Experiment gives Y2O3 (Ia-3) a volume of 14.87 Å³/atom (diffraction). When A-type Y2O3 (P-3m1) is calculated with LDA, the atomic volume is 13 Å³ per atom. We ran PBE on MgZnSc3AlO8 (R3m, rhombohedral) (remark: doubtful: it includes the strain energy of another functional's geometry) and found that its E_form is -3.0 eV per atom. When a (11-20)-oriented slab of BeZrB (about 8 Å thick, orientation given in the ordered crystal's axes, with titanium in place of the outermost beryllium) is calculated with PBEsol, the average nearest-neighbor distance ⟨d_NN⟩ is 2.111 Å, the thickness d from the bottommost to the topmost atom is 7.821 Å and the nearest-neighbour distance from a substitution site to the rest of the slab is 2.072 Å. We ran MACE-MPA-0 (machine-learned potential) on Sn3Si5 (Pm, monoclinic) and found that its E_form is 0.1 eV per atom. As measured, W (Im-3m) has a volume of 15.85 Å³/atom (diffraction). We ran SevenNet-0 (machine-learned potential) on body-centered cubic wolfram and found that its atomic volume is 16 Å³ per atom. In the lab, SiO2 (P3221) shows a volume of 12.56 Å³/atom (298 K, diffraction). When silicon dioxide (SiO2) (I-4, tetragonal) is calculated with CHGNet 0.3.0 (machine-learned potential), the atomic volume is 17 Å³ per atom. We ran PBE+U on InCu3O2(0001) surface (R-3m, rhombohedral) (9.8 Å slab) and found that its calculated smallest valence-to-conduction band gap at the same k-point is 0.565 eV. We ran PBE on TaWMo(010) surface (Fmm2, orthorhombic) (6.9 Å slab) and found that its surface energy per unit area is 2.9 J m-2. When MgSO4 (Cmcm) is measured, the formation enthalpy is -1284.9 kJ/mol, or -2.2195 eV/atom (298 K). When magnesium sulphate (MgSO4) (Cmcm, orthorhombic) is calculated with PBEsol, the E_form is -2.1 eV per atom. When Mg4CdS5 (I-4m2) is calculated with PBEsol, the directionally averaged hole effective mass (harmonic mean) is 0.730 mₑ, the Voigt–Reuss–Hill shear modulus is 17.94 GPa, the Hill-averaged Young's modulus is 48.86 GPa, the second-order elastic constant C11 is 89.80 GPa and the second-order elastic constant C12 is 35.72 GPa. We ran r2SCAN on the (001) surface of aluminium tantalate (AlTaO4) (P2/c, monoclinic) (9.8 Å slab) and found that its surface energy per unit area is 1.7 J m-2. When a two-dimensional crystal of rhombohedral antimony(III) iodide (R-3, rhombohedral) (1-layer) is calculated with r2SCAN (remark: doubtful: it includes the strain energy of another functional's geometry), the E_form is -0.6 eV per atom. We ran PBE+D3(BJ) on the As(Se) defect (site 2 of 3) in Ga4Se3S (P3m1, trigonal) (site fraction 1/12) (remark: doubtful: the moment doesn't fit the electron count, so bands are partly filled on this k-mesh) and found that its total spin moment per cell is 0.555 μ_B and its highest spin magnetic moment among all atomic sites is 0.043 μ_B. We ran LDA on the (100) surface of gallium sesquisulfide (Ga2S3) (Imm2, orthorhombic) (12.6 Å slab) and found that its surface energy per unit area is 0.6 J m-2. When the H(i)× defect in WVS4 (P-6m2, hexagonal) (24-atom cell, chemical potentials of the pure elements) is calculated with PBE (remark: doubtful: it includes the strain energy of another functional's geometry), the formation energy E_f is 0.1 eV. When Na2HF(110) surface (P4/mmm, tetragonal) (7.0 Å slab) is calculated with PBEsol, the ionisation energy is 4.5 eV.